Q: What does r²SCAN give for TiMn2Rh (P4/mmm)?
A: The atomic volume is 14.4 Å^3/atom.

Q: What does r²SCAN give for Ti2RhCu2Ge2Si2 (Pnma, #62) (nonmagnetic calculation)?
A: The atomic volume is 14.5 Å^3/atom.

Q: What does r²SCAN give for ScBe4C2N (R3m)?
A: The atomic volume is 7.9 Å^3/atom.

Task: estimate the r²SCAN result for Mn2IrAl (F-43m, #216).
Answer: atomic volume 13.8 Å^3/atom

Task: estimate the r²SCAN result for CuAu-ordered copper indium disulfide.
Answer: atomic volume 21.2 Å^3/atom
In the lab, CuInS2 (I-42d) shows a volume of 21.20 Å³/atom (diffraction).

Task: estimate the B3LYP result for GeWO4 (Pnna, #52).
Answer: atomic volume 13.8 Å^3/atom

Q: What does r²SCAN give for Ba4TiIr2O12 (P6_3mc, #186)?
A: The atomic volume is 14.6 Å^3/atom.

Q: What does r2SCAN+U give for LaNiInRuO6 (P2/c, #13)?
A: The atomic volume is 12.0 Å^3/atom.